Calculated properties

formula; space group; system; theory; remark; result; experiment
GaP; No. 166; neutral native Ga interstitial (Ga_i), 28-atom cell, Ga-rich; SCAN; doubtful: it includes the strain energy of another functional's geometry; defect formation energy 2.97 eV; -
CaZrCo4Si4; C2/m; (010) surface, 3.8 Å film; GGA-PBE; -; work function 4.24 eV; -
MoSi2-type Au2Al(001) surface; -; 17.5 Å film; GGA-PBEsol; -; surface energy 1.48 J/m2; -
Sr2PdO3; Immm; -; GGA-PBE; -; "lattice constant a 3.586 Å; lattice constant b 4.032 Å; lattice constant c 12.89 Å; density 5.876 g/cm³; mean distance to the nearest neighbour 2.189 Å; shortest distance between two atoms 2.016 Å"; a = 3.534, b = 3.982, c = 12.841 Å (single crystal, 296 K, single-crystal X-ray diffraction, on the paper's own axes), density 6.06 g/cm³ (X-ray density, X-ray powder diffraction)
kyanite (Al2SiO5); P-1; V substituting for Si (site 2 of 2), 1 in 4; GGA-PBEsol; -; "calculated widest gap near the Fermi level 2.990 eV; calculated gap between filled and empty levels 0.030 eV"; undoped Al2SiO5 (kyanite, P-1): band gap 9.4 eV (300 K, normal-incidence specular reflectance)
Ga2TeS; No. 160; two-dimensional structure, 2 layers; PBEsol+D3; doubtful; electron affinity 5.04 eV; -
wurtzite BN(10-10) surface; -; 8.8 Å film; DFT-LDA; -; electron affinity 2.99 eV; BN (cubic, F-43m): electron affinity -0.3 eV
Mg9Zn2CdO12; No. 12; -; GGA-PBEsol; doubtful: it includes the strain energy of another functional's geometry; energy of formation -2.36 eV/atom; -
MgIn2Sn; Cmmm; -; revPBE; doubtful: it includes the strain energy of another functional's geometry; energy of mixing from In3Sn and Mg3Sn in the Cmmm structure -10.70 meV/atom; -
InGaAsSb(11-20) surface; No. 160; 6.6 Å film; GGA-PBEsol; doubtful: it includes the strain energy of another functional's geometry; surface energy 0.59 J/m2; -
NaZn13; No. 226; neutral Zn monovacancy (V_Zn) (12-fold site), 28-atom cell; GGA-PBEsol; -; "mean outward shift of the defect site's first shell of neighbours -0.085 Å; largest shift of a host atom 0.093 Å"; -
Ti3W3Al2C4; P-3m1; neutral W vacancy (3-fold site), 48-atom cell; GGA-PBE; -; "mean outward shift of the defect site's first shell of neighbours -0.015 Å; largest shift of a host atom 0.089 Å"; -